Calculated properties

| Crystal | Space group | Case | Method | Remark | Result | measured |
|---|---|---|---|---|---|---|
| FeCo2Pd5 | Pm | - | PBEsol | - | volume 13.3 Å³ per atom | - |
| WTiV2Si4 | Pmm2 | - | PW91 | - | density of states within about 0.2 eV of the Fermi level 0.488 states/eV per atom | - |
| 3C-SiC | F-43m | +1% biaxial strain in the (001) plane | Tersoff (force field) | without LO-TO splitting | highest zone-center phonon 968 cm⁻¹ | unstrained SiC (3C (zinc blende), F-43m): highest zone-centre phonon = 797.5 cm⁻¹ (292 K, FTIR reflectance) |
| Ge2InSbTe5 | P-3m1 | P-3m1 order with 0% unlike pairs | rev-vdW-DF2 | - | volume 29.8 Å³ per atom | - |